First-principles data

Task: estimate the DFT (PBEsol) result for BiSbGeO5 (Cm) (remark: without LO-TO splitting).
Answer: highest optical phonon frequency at Γ 839 1/cm

Task: estimate the SevenNet-0 (machine-learned potential) result for SrAg2SiSe4 (I-42m) (remark: without LO-TO splitting).
Answer: highest optical phonon frequency at Γ 366 1/cm

Q: What does DFT (PBEsol) give for B19 NbPt (-1.6% strain applied along the [001] axis) (remark: without LO-TO splitting)?
A: The highest optical phonon frequency at Γ is 224 1/cm.

Task: estimate the HSE06 hybrid DFT result for BeGaB (F-43m) (remark: without LO-TO splitting).
Answer: highest optical phonon frequency at Γ 460 1/cm

Q: What does PET-MAD-S 1.6 (machine-learned potential) give for Al4PBiSb2 (R3m) (remark: without LO-TO splitting)?
A: The highest optical phonon frequency at Γ is 417 1/cm.

Q: What does HSE06 hybrid DFT give for BaMgAg2V2O8 (P-3) (+1.5% uniaxial strain along [1-100]) (remark: without LO-TO splitting)?
A: The highest optical phonon frequency at Γ is 912 1/cm.

Q: What does PET-OMAD-S (machine-learned potential) give for cubic rhenium trioxide (under 12 GPa pressure) (remark: without LO-TO splitting)?
A: The highest optical phonon frequency at Γ is 803 1/cm.

Task: estimate the r2SCAN meta-GGA result for VWRhNi (Pmmm) (remark: without LO-TO splitting).
Answer: highest optical phonon frequency at Γ 274 1/cm

Q: What does DFT (PBEsol) give for MgSn<sub>5</sub> (P-62m) (remark: without LO-TO splitting)?
A: The highest optical phonon frequency at Γ is 158 1/cm.

Q: What does DFT (PBEsol) give for scheelite lanthanum niobate (+3% [001] uniaxial strain, lateral dimensions fixed) (remark: without LO-TO splitting)?
A: The highest optical phonon frequency at Γ is 789 1/cm.
Experimentally, LaNbO4 (C2/c) has a highest zone-centre phonon of 803 cm⁻¹ (at room temperature, by Raman spectroscopy, on a polycrystal).

Task: estimate the PET-OMat-S (machine-learned potential) result for BaZnO<sub>2</sub> (barium zincate) (Cmcm) (under 8 GPa pressure) (remark: without LO-TO splitting).
Answer: highest optical phonon frequency at Γ 662 1/cm

Q: What does PET-OMAD-S+D3(BJ) (machine-learned potential) give for B<sub>2</sub>GaAl<sub>2</sub>N<sub>5</sub> (I-4m2) (remark: without LO-TO splitting)?
A: The highest optical phonon frequency at Γ is 1047 1/cm.